DFT results

## Co4Zn3Sn (I4/mmm)
HSE06 hybrid DFT results
calculated band gap: 0.0 eV

## RbMnSb (P4/nmm)
DD-RSH-CAM results
net moment: 0.0 μB/atom

## AmBr₂ (P2₁/c)
r2SCAN meta-GGA results
lowest optical phonon at the zone centre (negative if imaginary): 38.84 cm⁻¹

## FeCo₂S₄ (C2/m)
r2SCAN meta-GGA results
remark: doubtful: it relaxed to a cell whose proportions differ from the given one's by over 8%
bulk modulus: 58 GPa

## CoGa₂O₆ (Pnnm)
r2SCAN meta-GGA results
net moment: 0.3 μB/atom

## CuAuNiSn2 (P3m1)
PET-OMat-S (machine-learned potential) results
elastic constant C44: 30.54 GPa
Poisson's ratio (Hill average): 0.353
longitudinal speed of sound in a polycrystal: 3.775 km/s
transverse speed of sound in a polycrystal: 1.801 km/s
elastic Debye temperature: 229.5 K

## rock-salt ZrC (Fm-3m)
optB88-vdW results
volume: 13 Å³/atom
lab value: volume 12.98 Å³/atom (298 K, diffraction)

## Mn2HfMoO8 (Cmmm)
MACE-MPA-0 (machine-learned potential) results
lowest optical phonon at the zone centre (negative if imaginary): 48.16 cm⁻¹

## C₂H₇N₃O₂ (P-1)
rVV10 results
mean electron mass: 3.36 m_e

## Ni₃HgAlGa (Pmmm), -1% biaxial strain in the (001) plane
PBEsol+DMFT results
largest lasting moment of a d shell in the paramagnet: 0.065 μB
largest instantaneous moment of a d shell: 0.946 μB
mass enhancement of the quasiparticles: 1.235

## Nb5Mo (P4/mmm), +1.8% shear strain between [001] and [110]
OFR2 results
calculated band gap: 0.0 eV

## Nb₂Co (P-3m1)
DFT (PBEsol) results
lattice constant a: 4.398 Å
lattice constant c: 5.381 Å
density: 9.017 g/cm³
mean distance to the nearest neighbour: 2.643 Å
shortest distance from Nb to its first shell of neighbours: 2.621 Å
longest distance from Nb to its first shell of neighbours: 3.163 Å

## TiMnFe₄ (F-43m)
WC results
density of states within about 0.2 eV of the Fermi level: 0.791 states/eV per atom
spin polarisation near the Fermi level: 23.83 %
largest spin moment on one atom: 3.257 μB

## Cr4Ga (I4/m)
r2SCAN meta-GGA results
density: 7.820 g/cm³
mean distance to the nearest neighbour: 2.448 Å
lattice constant a: 6.390 Å
lattice constant c: 2.888 Å
mean distance from the Ga site to its 14 nearest neighbours: 2.666 Å

## ScPt₅Ga₂ (I4/mmm)
DFT (PBEsol) results
volume: 15 Å³/atom

## Mg₂ZrPbO₆ (R3), +2% biaxial strain in the (0001) plane
RS-DDH results
calculated smallest direct gap: 4.279 eV

## VMo3Se5Te3 (P3m1)
PBEsol+DMFT results
largest lasting moment of a d shell in the paramagnet: 1.041 μB
largest instantaneous moment of a d shell: 2.144 μB
mass enhancement of the quasiparticles: 1.708

## Ni₅Ir (P4/mmm)
HLE17 results
density of states within about 0.2 eV of the Fermi level: 1.326 states/eV per atom
spin polarisation near the Fermi level: -70.76 %
largest spin moment on one atom: 0.750 μB

## AgCN (R3m), +1% biaxial strain in the (11-20) plane
HSE06+D3 results
mean electron mass: 0.68 m_e

## AgAuIn₈ (C222)
DFT (PBEsol) results
reflectance at 589 nm: 85.79 %
refractive index at 589 nm: 1.332
extinction coefficient at 589 nm: 5.661
refractive index at 193 nm: 0.443
extinction coefficient at 193 nm: 1.707

## PX-phase PbTiO₃, at 5 GPa
DFT (PBEsol) results
mean electron mass: 1.02 m_e

## Ti₈Ru₃Ag (P4/mmm)
DFT (PBEsol) results
volume: 15 Å³/atom

## K₃Cd₂F₇ (I4/mmm), on the lattice of K3Zn2F7
DFT (PBEsol) results
median energy of the optical transitions: 14.25 eV

## Ge₇S₃SeTe₃ (R3m)
SevenNet-0 (machine-learned potential) results
energy of formation: -0.1 eV/atom